First-principles data

At the r2SCAN meta-GGA level, Ti4BN2 [Cmcm] shows a heat of formation of -1.41 eV atom⁻¹.
At the r2SCAN+U level, La2 O9 W2 [P2_1/c] (remark: without LO-TO splitting) shows a highest optical phonon frequency at Γ of 885 cm-1.
According to a thermal average over PBEsol's bands (fitted to HSE06's), hawleyite (CdS) has an electron conductivity effective mass (HSE06) of 0.181 mₑ.
According to rev-vdW-DF2, F2 N2 O4 Xe1 [P-1] has a net magnetic moment μ of 0.00 Bohr magnetons per atom.
At the r2SCAN+U level, NdCu3Ga4O12 [Im-3] (remark: 4f levels left out) shows a calculated minimum direct band gap of 1.74 eV.
According to HSE06 hybrid DFT, Al1 K1 Mo2 O8 [P-3m1] has a calculated electronic band gap of 5.60 eV.
At the r2SCAN+rVV10 level, Co2 La3 Sn7 [Cmmm] shows a cell volume per atom of 24.4 A^3/atom. As measured, Co2 La3 Sn7 (Cmmm) has a volume of 24.28 Å³/atom (diffraction).
According to DFT (PBEsol), Cu6 Ge1 Zn2 [P-1] has a modulus of elasticity in shear of 37 GPa and a Young's modulus of 103 GPa.
According to r2SCAN+rVV10, O4 P1 Y1 [P2_1/c] has a calculated density of 4.53 g/cc, a decomposition energy ΔE_d (compound minus competing phases) of 30 meV per atom and a cohesive energy (E_coh) of 6.52 eV atom⁻¹. In the lab, O4 P1 Y1 (xenotime (zircon type), I41/amd) shows a density of 4.307 g/cm³ (299 K, X-ray density, X-ray diffraction).
At the r2SCAN meta-GGA level, Al1 Cd1 Sb1 Se1 [R3m] shows a calculated density of 4.87 g/cc, a decomposition energy ΔE_d (compound minus competing phases) of -27 meV per atom and a cohesive energy (E_coh) of 2.98 eV atom⁻¹.
At the strained cells' levels (r2SCAN, without spin-orbit coupling) level, As3 O12 Sb1 W2 [Pm] (temperature: 900, bands: hse06, carriers: electrons, doping: 19) shows a deformation potential constant E_1 for electrons of 4.3 eV.
At the r2SCAN+rVV10 level, Ba1 Ga2 I6 [R3] shows a bulk modulus B of 9 GPa.